First-principles data

compound  symmetry  case  theory  remark  result  experiment
γ-indium(II) selenide  R3m, No. 160  uniaxially strained by -2% along [1-100]  HSE06+D3  -  volume 29.8 Å³ per atom  -
ordered Ga0.2Al0.8As0.2Sb0.8  R3m, No. 160  +1.5% (0001) biaxial strain  PET-MAD-S 1.6 (machine-learned potential)  -  energy relative to the unstrained cell 4.293 meV/atom; mean in-plane stress, positive in tension 1.598 GPa  -
BaNaO6ScW  F-43m, No. 216  -  MACE-MPA-0 (machine-learned potential)  -  bulk modulus 140 GPa  -
gold(III) phosphate  C2/c, No. 15  -  GGA-PBEsol  -  volume 14.4 Å³ per atom  -
η-AuSn4  Ccce, No. 68  uniaxially strained by +3% along [100]  MVS  -  density of states within about 0.2 eV of the Fermi level 0.398 states/eV per atom  -
Cl2F2La2Se  R-3m, No. 166  uniaxially strained by +1.2% along [1-100]  r2SCAN+D3(BJ)  -  lowest optical phonon at the zone centre (negative if imaginary) 54.88 cm⁻¹  -
CuRu5  P-6m2, No. 187  -  r²SCAN  -  density 11.82 g/cm³; mean distance to the nearest neighbour 2.610 Å; lattice constant a 2.691 Å; lattice constant c 12.74 Å; mean distance from the Cu site to its 12 nearest neighbours 2.670 Å  -
CoFeSi2Sr  I-4m2, No. 119  -  HISS  -  bulk modulus 81 GPa  -
ordered ZnSe0.5Te0.5  R-3m, No. 166  -  r²SCAN  -  volume 21.1 Å³ per atom  -
bismuth indate  R3c, No. 161  -  LDA  -  energy of formation -1.65 eV per atom  -
rock-salt AgCl  Fm-3m  -1.6% uniaxial strain along [111]  LDA  -  calculated band gap 0.60 eV  unstrained AgCl (Fm-3m): band gap = 3.25 eV (4.2 K, optical absorption)
Al5AsN2P2  Imm2, No. 44  cell parameters taken from Ga5N2P2As  MACE-MPA-0 (machine-learned potential)  -  lowest optical phonon at the zone centre (negative if imaginary) 88.17 cm⁻¹  -
Cu3Sn  I4/mmm  -  SG4  doubtful  mean Fermi velocity 9.859 10⁵ m/s  -
SrBeSbH  P3m1  +1.5% uniaxial strain along [0001]  LDA  -  energy relative to the unstrained cell 0.919 meV/atom; uniaxial stress, positive in tension 1.119 GPa  -
In5N4P  R3m, No. 160  at a pressure of 20 GPa  SevenNet-l3i5 (machine-learned potential)  -  volume 15.4 Å³ per atom  -
Al3Bi3Cd2Te3Zn  Cm, No. 8  -  HSE  -  energy of formation -0.31 eV per atom  -
C4Ca3Co  C2/m, No. 12  -0.5% (100) biaxial strain  GGA-PBEsol  -  volume 14.8 Å³ per atom  -
C2CrMoVW  P4mm, No. 99  cell parameters taken from NbMoVCrC2  LAK  -  density of states within about 0.2 eV of the Fermi level 0.534 states/eV per atom  -
Cu2Ni  I4/mmm, No. 139  uniaxially strained by -0.8% along [110]  PET-OMAD-S (machine-learned potential)  without LO-TO splitting  top optical phonon 254 cm⁻¹  -
Ba2AlNbO6  Fm-3m  +3% uniaxial strain along [111], other dimensions held  r²SCAN  -  static permittivity 39.0  -
Al3LaPd2  P6/mmm, No. 191  -  LDA  -  density of states within about 0.2 eV of the Fermi level 0.471 states/eV per atom  -
LiO6Sc2Ta  R3, No. 146  (0001) in-plane biaxial strain of +2.25%, no out-of-plane cell relaxation  GW (G0W0@PBEsol)  -  calculated band gap 6.21 eV  -
AuPd2Sn  Fm-3m, No. 225  -  v2-sregTM  -  density of states within about 0.2 eV of the Fermi level 0.386 states/eV per atom; mean Fermi velocity 9.483 10⁵ m/s  -
L12 Cu3Al  Pm-3m  -  PET-OMAD-S (machine-learned potential)  -  volume 12.0 Å³ per atom  -
CoH6Lu  R-3m, No. 166  -  r²SCAN  -  energy of formation -0.36 eV per atom  -
SC16 gallium monoarsenide  Pa-3, No. 205  uniaxially strained by +2% along [001]  HSE  -  volume 21.4 Å³ per atom  unstrained GaAs (F-43m): volume = 22.59 Å³/atom (diffraction)
ordered Mg0.6Zn0.4Se  I-4m2, No. 119  -  PBEsol+D3  -  energy of formation -0.96 eV per atom  -
zirconium(IV) telluride  R-3m, No. 166  at a pressure of 4.5 GPa  HSE06+D3(BJ)  -  calculated band gap 0.00 eV  -
TiTaPdAl3  Amm2  -  vdW-DF3-opt1  -  volume 15.5 Å³ per atom  -
CdZn4Se4Te  R3m  +1.6% biaxial strain in the (11-20) plane  r²SCAN  -  volume 25.5 Å³ per atom  -
Hf5S3Se5Te2  P3m1  +4.5% biaxial strain in the (0001) plane  rVV10  -  lowest optical phonon at the zone centre (negative if imaginary) 11.86 cm⁻¹  -
In2Ga3PAs4  R3m  -  HSEsol  -  calculated smallest direct gap 0.851 eV; hole mass (harmonic mean over directions) 0.148 m_e  -